Calculated properties

* zinc aluminum selenide (ZnAl2Se4) in I-4: r2SCAN+rVV10 E_form -0.98 eV/atom
* CuAu-I ordered In0.5Ga0.5As: HSE06 theoretical VBM–CBM gap 0.71 eV [experiment: In0.5Ga0.5As (alloy): band gap = 0.8 eV (polycrystal, 100 K, direct, n = 5e16 to 2.5e18 cm-3, photoconductivity)]
* Pb16Tm7LuSb8O48 in C2: r2SCANh (remark: 4f moments left out) magnetic moment per atom 0.00 μB per atom
* CaIr6Si4 in P-6m2: r2SCAN crystal density 13.45 g/cc, decomposition energy (negative if stable) 6 meV per atom, cohesive energy per atom 6.59 eV/atom, DOS(E_F) 0.28 per eV per atom
* Al30 Mg1 N32 Po1 in P-43m, no spin: r2SCAN E_form -1.45 eV/atom
* 2H-copper scandium oxide: HSE06 theoretical smallest valence-to-conduction band separation at the same k-point 3.75 eV [experiment: CuScO2 (3-layer polytype, R-3m): optical gap = 3.88 eV (powder, UV-vis absorption spectra)]
* AuCu3-type PrSn3: r2SCAN+rVV10 crystal density 7.69 g/cc, decomposition energy (negative if stable) 29 meV per atom, DOS(E_F) 0.63 per eV per atom
* (101) Ga1 Ni4 Pt4 surface in I4/mmm: r2SCAN electron work function 4.68 eV
* S4 Te2 Zr3 in P-3m1: r2SCAN K_0 24 GPa
* Al5 Ni3 Zr2 in R3m: r2SCAN crystal density 5.58 g/cc, decomposition energy (negative if stable) 44 meV per atom, cohesive energy per atom 4.97 eV/atom, DOS(E_F) 0.44 per eV per atom
* Ho2 Ir3 Ru1 in P63/mmc: r2SCAN atomic volume 17.6 A^3/atom
* Ta2Al3 in C2/m: r2SCAN lowest formation energy of an A_B + B_A antisite defect pair 0.79 eV